Simulation summary

As measured, unstrained Tl2O (R-3m) has a volume of 22.51 Å³/atom (diffraction). rev-vdW-DF2 predicts that Tl2O (R-3m) (+1.5% uniaxial strain along [11-20]) has a volume of 23.4 Å³/atom.
HISS predicts that Mn2FePtNi8 (Cm, #8) has a magnetic moment of 1.43 μB/atom.
r2SCAN gives TiTaRe3 (Fmm2) (at 5 GPa) a volume of 15.2 Å³/atom.
MACE-MPA-0 (machine-learned potential) gives Sr12Ag2InGa (Cmmm, #65) a volume of 42.7 Å³/atom.
PBEsol gives ε-FeSi (under 4 GPa) a volume of 10.5 Å³/atom.
HISS gives K3Ag3SbAs (R3m) (at 4.5 GPa) a theoretical smallest direct gap of 1.639 eV and a median energy of the optical transitions of 3.696 eV.
LDA predicts that Cd6Rh2Pt (P-3m1) has a density of states within about 0.2 eV of the Fermi level of 0.418 states/eV per atom.
EAM (force field) predicts that W4Ta3Mo9 (Pm-3m) (+2.4% biaxial strain in the (110) plane) has an energy relative to the unstrained cell of 23.84 meV/atom and a mean in-plane stress, positive in tension of 9.449 GPa.
PET-MAD-S 1.6+D3(BJ) (machine-learned potential) gives Rb2Al2BiAsH2 (Pm, #6) (uniaxial strain ε = -0.8% along [010]) a volume of 25.3 Å³/atom.
mBEEF gives Mn2S3 (R-3c, #167) (under 6 GPa) a magnetic moment of 0.00 μB/atom.
r2SCAN+D3(BJ) predicts that C6Br2N4S2 (P21/c) (at 6 GPa) has an electron effective mass of 1.27 m_e.
HSE06 gives Pt4Cd3Al (I4/mmm, #139) (remark: doubtful) a Poisson's ratio (Hill average) of 0.341 and a longitudinal speed of sound in a polycrystal of 4.074 km/s.
OFR2 gives ScTaMn4 (P4/mmm) (remark: doubtful) a theoretical band gap of 0.00 eV.
rSCAN gives RbFeGaF6 (P312, #149) (+1.2% [0001]/[1-100] shear strain) a largest spin moment on one atom of 3.617 μB.
HSE06+D3(BJ) gives InNbS3 (P2_1/m, #11) a density of states within about 0.2 eV of the Fermi level of 0.145 states/eV per atom.
HSE06 gives Ti4NbMoNi2 (P4/mmm) a formation energy of -0.16 eV/atom.
PET-OMAD-S+D3(BJ) (machine-learned potential) gives Sr2GaP2O8F2 (P2_1/c, #14) (+1.5% (001) biaxial strain) an energy relative to the unstrained cell of 2.570 meV/atom and a mean in-plane stress, positive in tension of 2.143 GPa.
PBEsol gives Sc4Bi3S (Cmmm, #65) a bulk modulus of 71 GPa.
r2SCAN gives Sc3TiO (Pm-3m) (remark: not the ground state) a volume of 17.9 Å³/atom.
HSE06 predicts that MgScNO (Pbcm, #57) (remark: doubtful) has a hole mass (harmonic mean over directions) of 0.495 m_e.
PBEsol gives Pb2Mn2STe3 (C2/m) (remark: not the ground state) a largest spin moment on one atom of 4.109 μB.
SCAN predicts that B2PAs (P3m1, #156) (-1.2% (0001) biaxial strain) has an energy relative to the unstrained cell of 5.329 meV/atom and a mean in-plane stress, positive in tension of -5.648 GPa.
r2SCAN+D3(BJ) gives Kr (P6_3/mmc, #194) a volume of 46.3 Å³/atom.
HSE06+BSE gives C8H6Br4 (P-1, #2) a binding energy of the lowest direct exciton of 1.432 eV, an energy of the lowest bright exciton of 2.818 eV and a refractive index at 589 nm with excitons of 1.980.